Simulation summary

Task: estimate the HSE06 result for Na4MgIn(PO4)3 [R3c].
Answer: formation energy from the elements -2.36 eV atom⁻¹

Q: What does r²SCAN give for ordered AgGaTe0.5S1.5 [C2]?
A: The a-axis lattice thermal conductivity at 300 K (r2SCAN, phonon BTE) is 0.69 W m⁻¹ K⁻¹, the r2SCAN lattice thermal conductivity κL in the b direction at 300 K from the phonon Boltzmann equation is 0.57 W m⁻¹ K⁻¹, the κL along c at 300 K (r2SCAN-BTE) is 0.72 W m⁻¹ K⁻¹, the MFP below which phonons contribute 50% of κ_lat at 300 K (r²SCAN, BTE) is 6.6 nm, the directionally averaged lattice thermal conductivity κl at 300 K for a monoisotopic composition (Peierls–Boltzmann equation, r2SCAN) is 0.65 W m⁻¹ K⁻¹ and the four-phonon contribution to the total scattering rate of heat-carrying phonons at 300 K (BTE, r2SCAN) is 23.8 %.

Q: What does r²SCAN+U give for CuNiV4O12 [P-1]?
A: The mean atomic volume is 11.1 Å^3/atom.

Q: What does r²SCAN+rVV10 give for AuTe2I [Pmma]?
A: The unscreened plasma frequency along a is 0.58 eV, the ωp (E ∥ b) is 1.35 eV, the ħω_p,c is 0.79 eV and the highest Drude plasma frequency along any direction is 1.35 eV.

Q: What does strained cells' stresses (r²SCAN) give for BaSe2S [P21] (temperature: 900, bands: hse06, carriers: electrons, doping: 19)?
A: The input longitudinal modulus for the AMSET calculation is 65 GPa.

Q: What does DD-r²SCANH with spin-orbit coupling give for SnWO4 [Pnna]?
A: The offset of the lowest direct gap above the band gap computed with DD-r²SCANH is 0.01 eV.

Q: What does r²SCAN+U give for In3CrO6 [R-3]?
A: The ρ_calc is 6.68 g cm⁻³ and the E_compound − E_competing phases is 13 meV/atom.

Q: What does r²SCAN give for Sr2CoO4 [I4/mmm]?
A: The ρ_calc is 5.54 g cm⁻³, the E_compound − E_competing phases is 18 meV/atom, the cohesive energy (E_coh) is 5.11 eV atom⁻¹ and the total DOS at the Fermi energy is 0.29 per eV per atom.

Q: What does HSE06 give for SrHgS2 [R-3m]?
A: The mean atomic volume is 34.2 Å^3/atom.

Task: estimate the HSE06 result for Sc6TeO12 [R-3] (temperature: 300).
Answer: HSE06 lattice thermal conductivity κ_lat in the c direction at 300 K from the phonon Boltzmann equation 9.52 W m⁻¹ K⁻¹

Q: What does r²SCAN+rVV10 give for RbLiMnTe2 [I-4m2]?
A: The formation energy from the elements is -1.06 eV atom⁻¹.

Q: What does r²SCAN give for Cr [Pm-3n]?
A: The shear modulus is 125 GPa and the E is 325 GPa.
Experimentally, Cr (Im-3m) has a shear modulus of 115 GPa (handbook value) and a Young's modulus of 290 GPa (wire).